Simulation summary

We ran DFT (r2SCAN) on ScZr<sub>2</sub>TiN<sub>4</sub> (P2/m) and found that its field gradient Vzz (Sc) is 0.44 ×10²¹ V/m², its field gradient's asymmetry (Sc) is 0.33, its quadrupole coupling size (Sc) is 2.31 MHz, its highest NQR line (Sc) is 0.490 MHz, its field gradient Vzz (Ti) is -0.48 ×10²¹ V/m² and its field gradient's asymmetry (Ti) is 0.53. We ran DFT (r2SCAN) on GdPt<sub>2</sub>Si<sub>2</sub> (P4/nmm) and found that its interband ε2 (3 eV) is 9.3 and its interband ε2 (5 eV) is 8.8. We ran DFT (r2SCAN) on Mo2CrIr5 (Amm2) and found that its field gradient Vzz (Cr) is -1.60 ×10²¹ V/m², its field gradient's asymmetry (Cr) is 0.78, its quadrupole coupling size (Cr) is 5.79 MHz and its highest NQR line (Cr) is 3.18 MHz. We ran r2SCAN+rVV10 on C2H7CeO8S (P-1) and found that its cohesive energy is 4.71 eV/atom and its density is 3.03 g/cm³. When BaPtAuBi<sub>2</sub> (P2<sub>1</sub>/m) is calculated with r2SCAN+rVV10, the interband ε2 (0.5 eV) is 61, the interband ε2 (0.75 eV) is 48, the interband ε2 (1 eV) is 25, the interband ε2 (1.25 eV) is 18, the interband ε2 (1.5 eV) is 21 and the interband ε2 (2 eV) is 15. When NdPt<sub>4</sub>In (F-43m) is calculated with DFT (r2SCAN), the reflectance (450 nm) is 59 %, the reflectance (550 nm) is 60 %, the reflectance (633 nm) is 56 % and the reflectance (650 nm) is 55 %. When Ru<sub>3</sub>CuGa<sub>4</sub> (Pmmm) is calculated with DFT (r2SCAN), the reflectance (450 nm) is 44 %, the reflectance (550 nm) is 51 %, the reflectance (633 nm) is 49 % and the reflectance (650 nm) is 48 %. We ran DFT (r2SCAN) on Ta3RhPt2 (P4/mmm) and found that its reflectance (450 nm) is 57 %, its reflectance (550 nm) is 60 %, its reflectance (633 nm) is 60 % and its reflectance (650 nm) is 60 %. We ran DFT (r2SCAN) on Ba<sub>2</sub>Ir<sub>2</sub>Ga<sub>5</sub> (P4/mmm) and found that its nearest neighbours (Ir–Ga) is 2.33 Å and its nearest neighbours (Ba–Ga) is 3.36 Å. We ran DFT (r2SCAN) on BaCa<sub>2</sub>Al (P4/mmm) and found that its interband ε2 (3 eV) is 5.0 and its interband ε2 (5 eV) is 2.3. We ran DFT (r2SCAN) on Sr<sub>7</sub>Pd<sub>2</sub>Ag<sub>2</sub> (Imm2) and found that its states at the Fermi level per eV per atom of its element (Sr 4d) is 0.55, its states at the Fermi level per eV per atom of its element (Pd 4d) is 0.078 and its states at the Fermi level per eV per atom of its element (Ag 4d) is 0.023. When VMnFeSi (F-43m) is calculated with DFT (r2SCAN), the permittivity at 633 nm (ε1) is 39 and the permittivity at 633 nm (ε2) is 45. We ran DFT (r2SCAN) on La<sub>4</sub>Ni<sub>2</sub>Ag (Cmcm) and found that its nearest neighbours (La–Ni) is 2.66 Å and its nearest neighbours (La–Ag) is 3.25 Å. We ran r2SCAN+rVV10 shifted to the HSE06 gap on Cd<sub>2</sub>PdCl<sub>8</sub> (C2/m) and found that its calculated onset above band gap is 0.06 eV, its onset of direct absorption at 10 per μm is 2.36 eV, its direct absorption at 589 nm is 0.00 per μm and its efficiency of an ideal solar cell 0.5 μm thick by direct absorption is 15.8 %. We ran r2SCAN + spin-orbit coupling on Ag2MoO4 (Fd-3m) and found that its r2SCAN gap with the coupling is 2.34 eV. Experimentally, Ag2MoO4 (Fd-3m) has an optical gap of 3.38 eV (the highest of five samples, the lowest being 3.30 eV, at an unstated temperature, by diffuse reflectance, on a powder). When Ca<sub>3</sub>Ni<sub>2</sub>Ga<sub>4</sub> (C2/m) is calculated with DFT (r2SCAN), the interband ε2 (3 eV) is 6.7 and the interband ε2 (5 eV) is 5.5. We ran DFT (r2SCAN) on HfZr<sub>5</sub>Al<sub>3</sub> (P6<sub>3</sub>/mcm) and found that its mean Bader charge (Hf) is 0.46 e, its mean Bader charge (Zr) is 0.66 e and its mean Bader charge (Al) is -1.26 e. We ran DFT (r2SCAN) on V<sub>2</sub>IrC (R3m) and found that its calculated band gap is 0.00 eV. We ran r2SCAN+rVV10 shifted to the HSE06 gap on Pb3O2(CO3) (Pnma) and found that its refractive index at long wavelengths is 2.18, its electronic permittivity is 4.77, its refractive index at 589 nm is 2.27, its birefringence at long wavelengths is 0.144, its birefringence at 589 nm is 0.174 and its Abbe number is 19. We ran hybrid DFT (HSE06) on KAgNpBr<sub>6</sub> (P-31c) and found that its calculated least direct gap is 2.37 eV. We ran DFT (r2SCAN) on Ca2Ir3AuGe4 (P-4m2) and found that its resistivity times mean free path along worst axis is 34.0 ×10⁻¹⁶ Ω m². We ran r2SCAN+rVV10 on C<sub>4</sub>H<sub>6</sub>O<sub>2</sub>S<sub>2</sub> (P-1) and found that its calculated band gap is 2.70 eV. When KAg2SbBr8 (P-1) is calculated with r2SCAN+rVV10, the volume is 30.7 Å³ per atom. When CaIrGe (Pnma) is calculated with DFT (r2SCAN), the interband ε2 (0.5 eV) is 44, the interband ε2 (0.75 eV) is 25, the interband ε2 (1 eV) is 22, the interband ε2 (1.25 eV) is 20, the interband ε2 (1.5 eV) is 18 and the interband ε2 (2 eV) is 15.